DFT results

At the TASK level, a neutral vacancy on the Te sublattice (VTe) in a sheet of In2TeS (36-atom host supercell) (remark: doubtful) shows an electron affinity (EA) of 4.66 eV.
At the SOGGA level, the (100) surface of Ru2AlP [Cmcm] (7.7 Å film) shows a work function φ of 4.32 eV.
At the vdW-DF-cx level, tetragonal CuNiPd (110) [I4mm] (9.4 Å thin film) shows a net magnetic moment μ of 0.26 μB/atom.
At the SOGGA level, a thin (101)-oriented layer of Nb2Ta5 (slab thickness ca. 10 Å, Miller indices {710} referred to the underlying cubic lattice) shows a work function φ of 3.76 eV.
According to r2SCAN+rVV10, a neutral vacancy on the Cr sublattice (VCr) in trigonal CrTaP [P31m] (27-atom host supercell) (remark: doubtful) has a D(E) averaged from about 0.4 eV below to about 0.4 eV above EF of 0.540 states/eV per atom, a spin polarization near EF of 5.85 %, a total spin magnetic moment of the cell of 1.177 μB and a largest local magnetic moment (spin contribution) of 0.803 μB.
According to PET-OMat-S (machine-learned potential), a substitutional Ti impurity at the Zr site (TiZr) (site 4 of 4) in trigonal Zr5Te6 [P-3m1] (1 of 15 replaced) has a ΔE_sub of 0.53 eV.
According to DFT-HSE06, orthorhombic Ir2Mo (001) [Cmcm] (10.9 Å thin film) (remark: doubtful: it includes the strain energy of another functional's geometry) has an E_surf of 3.00 J/m2.
At the DFT-PBEsol level, cubic SnInSr2 [Fm-3m] shows a D(E) averaged from about 0.4 eV below to about 0.4 eV above EF of 0.586 states/eV per atom.
According to DFT-r2SCAN, tetragonal Sc5Si3 (101) [I4/mcm] (9.5 Å thin film) has an average nearest-neighbor distance ⟨dNN⟩ of 2.703 angstrom, a distance between the top and bottom atomic planes of the slab of 8.294 angstrom and a min. internuclear distance of 2.618 angstrom.
At the TM level, orthorhombic Hg2MgTe3 [Cmc21] shows a hole effective mass (harmonic mean over directions) of 0.182 m_0.
At the mTASK level, a sheet of RhTeBr shows an electron affinity (EA) of 3.74 eV.
According to DFT-PBEsol, a substitutional Re impurity at the Au site (ReAu) in purple gold (AuAl2) (1 of 16 replaced) (remark: doubtful) has a D(E) averaged from about 0.4 eV below to about 0.4 eV above EF of 0.376 states/eV per atom.
At the DFT-HSE06 level, a substitutional Hf impurity at the Zr site (HfZr) (4-fold site) in tetragonal Zr3Ge2 [P4/mbm] (1 of 18 replaced) shows a D(E) averaged from about 0.4 eV below to about 0.4 eV above EF of 0.577 states/eV per atom.
At the TM level, hexagonal Co9Fe [P-6m2] shows a D(E) averaged from about 0.4 eV below to about 0.4 eV above EF of 0.958 states/eV per atom, a spin polarization near EF of -56.72 % and a largest local magnetic moment (spin contribution) of 2.351 μB.
According to DFT-HSE06, rhombohedral In4Ag2PdLa (10-10) [R-3m] (5.4 Å thin film) (remark: doubtful: it includes the strain energy of another functional's geometry) has an E_surf of 0.77 J/m2.
At the DFT-PBEsol level, MgCdHg2Se4 [P-1] shows a mean nearest-neighbour (NN) distance of cadmium for a coordination number of 4 of 2.666 angstrom.
According to DFT-r2SCAN, a substitutional Fe impurity at the Co site (FeCo) in orthorhombic Ni3CoB2 [Fmm2] (doped with 25% iron) (remark: doubtful: two programs disagree under PBEsol) has a total spin magnetic moment of the cell of 7.459 μB.
At the mBEEF level, a substitutional vanadium impurity at the W site in cubic CrW [Pm-3m] (doped with 25% vanadium) shows a D(E) averaged from about 0.4 eV below to about 0.4 eV above EF of 0.538 states/eV per atom.
At the EAM (force field) level, tetragonal WTa2 (001) [I4/mmm] (4.9 Å thin film) shows an E_surf of 2.43 J/m2.
According to SevenNet-l3i5 (machine-learned potential), chalcopyrite silver gallium sulfide has a volume of 22.2 Å³ per atom. As measured, it has a volume of 21.15 Å³/atom (diffraction).
According to r2SCAN+rVV10, a neutral vacancy on the Ta sublattice (VTa) in tetragonal Cr2WTa [P4/mmm] (32-atom host supercell) has a D(E) averaged from about 0.4 eV below to about 0.4 eV above EF of 0.788 states/eV per atom.
At the DFT-PBEsol level, a neutral Se vacancy (site 2 of 2) in Y4SiSe3 [I4/mmm] (32-atom cell) shows a D(E) averaged from about 0.4 eV below to about 0.4 eV above EF of 0.365 states/eV per atom.
According to DFT-HSE06, monoclinic NiW2P3 (100) [C2/m] (6.1 Å thin film) has a work function φ of 4.65 eV.
At the DFT-r2SCAN level, the (001) surface of ZrBi [P213] (8.6 Å film) shows an E_surf of 0.92 J/m2.